DFT results

B1WC run on pyrite-type GeN₂ [#205] finished: computed largest spacing between adjacent energy levels near the Fermi level = 3.899 eV, computed energy gap between occupied and unoccupied states = 3.899 eV
HSEsol run on cesium rhodium selenide (CsRhSe₂) [#164], neutral native rhodium interstitial (Rhᵢ), 36-atom supercell finished: computed largest spacing between adjacent energy levels near the Fermi level = 1.038 eV, computed energy gap between occupied and unoccupied states = 1.038 eV, total magnetic moment per cell = 1 Bohr magnetons, largest atomic spin magnetic moment = 0.599 Bohr magnetons
HSE06 run on silver nickel gallium fluoride (AgNi₂GaF₈) [#65], neutral gallium-on-nickel antisite defect (GaNi), 24-atom supercell (remark: doubtful) finished: computed largest spacing between adjacent energy levels near the Fermi level = 0.770 eV
HLE17 run on barium lanthanum tantalum oxide (Ba₂LaTaO₆) [#148], scandium on the lanthanum site (ScLa), sublattice concentration 1/4 finished: computed largest spacing between adjacent energy levels near the Fermi level = 3.486 eV, computed energy gap between occupied and unoccupied states = 3.486 eV
HSE06+D3(BJ) run on Ga₈Te₃Se₅ [#6], neutral interstitial copper (Cuᵢ), 32-atom supercell finished: computed largest spacing between adjacent energy levels near the Fermi level = 1.134 eV, computed energy gap between occupied and unoccupied states = 0.000 eV
HSE06 run on BaCu2O4 [I41/a], neutral Ba vacancy, 28-atom cell finished: computed largest spacing between adjacent energy levels near the Fermi level = 0.889 eV, computed energy gap between occupied and unoccupied states = 0.000 eV, total magnetic moment per cell = 2 Bohr magnetons, largest atomic spin magnetic moment = 0.253 Bohr magnetons
r2SCAN+rVV10 run on In₂ZnSSe₃ [#1] finished: computed largest spacing between adjacent energy levels near the Fermi level = 1.542 eV, computed energy gap between occupied and unoccupied states = 1.542 eV
HISS run on SnZnCuAgTe₄ [#82], titanium on the tin site (TiSn), sublattice concentration 1/4 finished: computed largest spacing between adjacent energy levels near the Fermi level = 1.148 eV, computed energy gap between occupied and unoccupied states = 1.148 eV
HSE06 run on lead titanium tin oxide (Pb₃TiSn₂O₉) [#156] finished: computed largest spacing between adjacent energy levels near the Fermi level = 3.877 eV, computed energy gap between occupied and unoccupied states = 3.877 eV
mBJ run on Sn₂Zn₂P₃As [#5] finished: computed largest spacing between adjacent energy levels near the Fermi level = 1.363 eV, computed energy gap between occupied and unoccupied states = 1.363 eV
LDA run on gamma-GaSe [R3m], Ir substituting for Se (site 1 of 2), 1 in 14 finished: computed largest spacing between adjacent energy levels near the Fermi level = 0.820 eV, computed energy gap between occupied and unoccupied states = 0.000 eV [measured: undoped GaSe (R3m): band gap 2.0 eV]
r²SCAN run on silver manganese fluoride (Ag₂MnF₅) [#15], mercury on the silver site (HgAg), sublattice concentration 1/8 finished: computed largest spacing between adjacent energy levels near the Fermi level = 0.625 eV, computed energy gap between occupied and unoccupied states = 0.625 eV
HSE06 run on sodium magnesium iridium hydride (NaMgIrH₆) [#216] finished: computed largest spacing between adjacent energy levels near the Fermi level = 4.662 eV, computed energy gap between occupied and unoccupied states = 4.662 eV
evGW@r2SCAN run on GeBi₂Te₄ [#166], indium on the bismuth site (InBi), sublattice concentration 1/8 finished: computed largest spacing between adjacent energy levels near the Fermi level = 0.717 eV, computed energy gap between occupied and unoccupied states = 0.717 eV [measured: undoped GeBi2Te4 (R-3m): band gap 0.2 eV (0 K)]
HISS run on chromium titanium oxide (Cr₂TiO₄) [#70], neutral chromium monovacancy (VCr), 28-atom supercell finished: computed largest spacing between adjacent energy levels near the Fermi level = 2.883 eV, computed energy gap between occupied and unoccupied states = 2.883 eV, total magnetic moment per cell = 2 Bohr magnetons, largest atomic spin magnetic moment = 3.237 Bohr magnetons
DD-PBE0 run on TlCdAsBr6 [P312], neutral O interstitial, 27-atom cell finished: computed largest spacing between adjacent energy levels near the Fermi level = 3.037 eV, computed energy gap between occupied and unoccupied states = 3.037 eV